Calculated properties

Formula	Symmetry	Case	Functional	Remark	Result	experiment
CoPt2Ni	Pmmm	-4.5% biaxial strain in the (001) plane, other dimensions held	DFT-PBEsol	-	magnetization M 0.74 μB/atom	-
tetragonal Pb2HfSnO6 (lead hafnium tin oxide)	P4/mmm, #123	-	DFT (LDA)	doubtful	mh* (harmonic average over directions) 1.633 m_0	-
orthorhombic ordered Ga0.5Al0.5N	Pmc21, #26	-3% uniaxial strain along [010]	DFT-HSE06	-	calculated Eg 4.38 eV	-
tetragonal Ce2TiAlO6 (cerium titanium aluminum oxide)	P4/mmm, #123	-	DFT-PBE	-	density of states N(E) averaged over approximately EF ± 0.2 eV 1.242 states/eV per atom; spin polarisation near the Fermi level 99.01 %; largest local spin magnetic moment μ_spin 1.134 μ_B	-
tetragonal PbF2 (lead fluoride)	P41212, #92	-	DFT-r2SCAN	doubtful	mh* (harmonic average over directions) 3.312 m_0	-
trigonal Ta2Nb3VN6 (tantalum niobium vanadium nitride)	P3m1, #156	P3m1 order with 5% unlike pairs	PET-OMat-S (machine-learned potential)	-	total energy minus that of the P3m1 configuration in which 10% of pairs are unlike 1.365 meV atom⁻¹	-
monoclinic ordered InP0.2As0.8	Cm, #8	-	DFT-r2SCAN	-	calculated minimum direct energy gap 0.252 eV	-
cubic YIn3N4 (yttrium indium nitride)	Pm-3m, #221	-	DFT-PBE	-	atomic volume 13.5 Å³/atom	-
hexagonal intermetallic Cu5Ta3	P-6m2, #187	-	SevenNet-0 (machine-learned potential)	-	atomic volume 14.6 Å³/atom	-
rhombohedral Pb3CdS4 (lead cadmium sulfide)	R-3m, #166	-	DFT-PBEsol	-	atomic volume 24.1 Å³/atom	-
monoclinic Cs2Na2Sb2O5	Cm, #8	-1% biaxial strain in the (010) plane	DFT-PBE	-	atomic volume 25.4 Å³/atom	-
orthorhombic Ba2Zr2Se3Te3	Amm2, #38	-	DFT (LDA)	-	density of states N(E) averaged over approximately EF ± 0.2 eV 0.238 states/eV per atom	-
In4GaAl2P7	R3m	at 0.5 GPa	DFT-PBE	-	mh* (harmonic average over directions) 0.210 m_0	-
B2 W0.5Mo0.5	-	started as P4/mmm	AM05	-	atomic volume 15.4 Å³/atom	-
trigonal intermetallic Co3In2	P-3m1, #164	-	SevenNet-0 (machine-learned potential)	not the ground state	bulk modulus B 114 GPa	-
orthorhombic WTiO4 (tungsten titanium oxide)	Cmmm, #65	+3% uniaxial strain along [010]	DFT-PBEsol	-	calculated Eg 0.00 eV	-
monoclinic PtPdTe2Se2	Pm, #6	-	DFT-PBE	-	unit-cell parameter a 5.086 angstrom; cell length b 3.956 angstrom; cell parameter along the c axis 6.864 angstrom; D_calc 8.593 g cm⁻³; mean nearest-neighbour distance 2.616 angstrom; ∠(a, c) of the conventional cell 90.39 degrees	-
cubic intermetallic MgLu	Pm-3m, #221	-	vdW-DF-cx	-	atomic volume 25.1 Å³/atom	volume 25.89 Å³/atom (diffraction)
cubic Cu3NbO4 (copper niobium oxide)	P-43m, #215	-	DFT (LDA)	-	formation energy from the elements -1.08 eV per atom	-
ZrTi3O8	C222	-	SCAN	-	calculated Eg 2.61 eV	-
alpha-quartz GeO2	P3121	-	DFT-PBE	-	D_calc 4.023 g cm⁻³; mean nearest-neighbour distance 1.767 angstrom; unit-cell parameter a 5.093 angstrom; cell parameter along the c axis 5.768 angstrom; mean Ge-site bond distance (CN = 4) 1.770 angstrom	density 4.28 g/cm³ (hexagonal quartz-like), a = 4.97, c = 5.65 Å (low-quartz structure, hexagonal)
rhombohedral Zn3Ga2O6 (zinc gallium oxide)	R3m, #160	-	DFT-PBEsol	-	mh* (harmonic average over directions) 0.935 m_0	-
rhombohedral Mg2PBr	R3m, #160	-	r²SCAN+D3(BJ)	-	conduction-band effective mass 0.24 m_0	-
hexagonal RuZrN2 (ruthenium zirconium nitride)	P-6m2, #187	-	DFT-PBEsol	-	atomic volume 10.7 Å³/atom	-